DFT results

Experimentally, NaCl (NaCl type, Fm-3m) at ambient pressure has a band gap of 8.5 eV. GW (G₀W₀@PBE) predicts that NaCl (at 1 GPa) has a calculated min. direct gap of 8.272 eV.
DFT (PBEsol) predicts that Li₂PdS₂ (space group Immm) has a calculated min. direct gap of 1.307 eV.
HSE06 hybrid DFT gives a nanosheet of ordered Sb₂S₁.₅Se₀.₅Te (+4% uniaxial strain along a shortest lattice vector) a calculated min. direct gap of 1.260 eV.
DFT (PBE) predicts that In₂GaAl₃P₆ (space group P-4m2) has a calculated min. direct gap of 1.647 eV.
TPSS predicts that ScGa3O6 (space group Cm) (+1% biaxial strain in the (001) plane) has a calculated min. direct gap of 2.876 eV.
GW (G₀W₀@PBE) predicts that AlBN₂ (space group P3m1) (-2.4% biaxial strain in the (0001) plane) has a calculated min. direct gap of 6.469 eV.
r2SCAN0 predicts that KCdCl₃ (space group Pm-3m) has a calculated min. direct gap of 5.077 eV.
HSE06@PBE predicts that GeSi₂O₆ (space group C2) (-3% biaxial strain in the (001) plane) has a calculated min. direct gap of 6.896 eV.
DFT (PBE) gives Li₁₂Au₄SO₁₁ (space group Amm2) a calculated min. direct gap of 1.714 eV.
GW (G₀W₀@PBE) gives LuTaO₄ (space group P-4m2) (remark: doubtful) a calculated min. direct gap of 2.734 eV.
PBE0@PBE gives ordered Cd₀.₅Zn₀.₅Te (space group Pmm2) (+1.5% biaxial strain in the (001) plane) a calculated min. direct gap of 2.124 eV.
As measured, TiO2 (anatase, I41/amd) has a smallest direct gap of 3.5 eV. r2SCANh predicts that columbite TiO₂ has a calculated min. direct gap of 3.945 eV.
PW91 predicts that vacancy-ordered double perovskite Cs2SnBr6 (space group Fm-3m) has a calculated min. direct gap of 1.308 eV.
DFT-LDA predicts that ordered Ag₃CrO₄Br₀.₅Cl₀.₅ (space group P4mm) has a calculated min. direct gap of 1.131 eV.
GFN1-xTB (tight binding) predicts that C₃Si₂ (space group R3m) (+1.5% biaxial strain in the (0001) plane) has a calculated min. direct gap of 1.223 eV.
Experimentally, unstrained Sb2SeTe2 (alloy, R-3m) has a band gap of 0.38 eV (4.2 K, infrared transmission). DFT-LDA gives Sb₂SeTe₂ (space group R3m) (+1.6% biaxial strain in the (0001) plane, other dimensions held) a calculated min. direct gap of 0.207 eV.